PdSO4 (C2/c), vanadium substitutional on S, site fraction 1/8 by DSH => calculated largest spacing between adjacent energy levels near the Fermi level 2.383 eV, calculated ε(lowest unoccupied) − ε(highest occupied) 2.297 eV, total spin moment per cell 1 Bohr magnetons, maximum spin magnetic moment on a single atom 0.461 Bohr magnetons
CdAs2 (Pna21) by DFT-r2SCAN => calculated largest spacing between adjacent energy levels near the Fermi level 1.242 eV, calculated ε(lowest unoccupied) − ε(highest occupied) 1.242 eV; vs observed: CdAs2 (I4122): band gap = 1.0 eV (298 K)
CoN2O2I (Pnma), S substitutional on N (site 1 of 2), site fraction 1/16 by DD-RSH-CAM (remark: doubtful: the cells may be in different spin or electronic states, so their differences needn't come from the stated change) => calculated largest spacing between adjacent energy levels near the Fermi level 2.438 eV, calculated ε(lowest unoccupied) − ε(highest occupied) 2.438 eV, maximum spin magnetic moment on a single atom 2.608 Bohr magnetons
eulytite (Bi4Si3O12) by HISS => calculated largest spacing between adjacent energy levels near the Fermi level 5.990 eV, calculated ε(lowest unoccupied) − ε(highest occupied) 5.990 eV; vs observed: optical gap = 4.35 eV (single crystal, transmission cut-off wavelength)
Sr4PbSe5 (I4/m), neutral Pb on the Sr site, 30-site supercell by r2SCAN0 => calculated largest spacing between adjacent energy levels near the Fermi level 3.830 eV, calculated ε(lowest unoccupied) − ε(highest occupied) 3.830 eV
Cu2ZnSnS4 (I-4) by GW (G0W0@r2SCAN) => calculated largest spacing between adjacent energy levels near the Fermi level 0.605 eV, calculated ε(lowest unoccupied) − ε(highest occupied) 0.605 eV
ordered Ga0.5Al0.5As (P1), neutral Kr interstitial, 24-site supercell by HSEsol => calculated largest spacing between adjacent energy levels near the Fermi level 0.573 eV, calculated ε(lowest unoccupied) − ε(highest occupied) 0.573 eV
Pb7STe6 (C2/m) by DFT-HSE06 => calculated largest spacing between adjacent energy levels near the Fermi level 1.074 eV, calculated ε(lowest unoccupied) − ε(highest occupied) 1.074 eV